First-principles data

compound, symmetry, case, functional, V/N [Å^3/atom], measured
zinc-blende mercury telluride, -, at 3 GPa, DFT (PBE), 34.1, HgTe (F-43m) at ambient pressure: volume = 34.01 Å³/atom (diffraction)
Sn2CSi, P-4m2, -, TPSS, 21.7, -
MgPbHfTiO6, F-43m, -, AM05, 12.6, -
GeSb2Se4, I-4m2, -, DFT (PBEsol), 25.4, -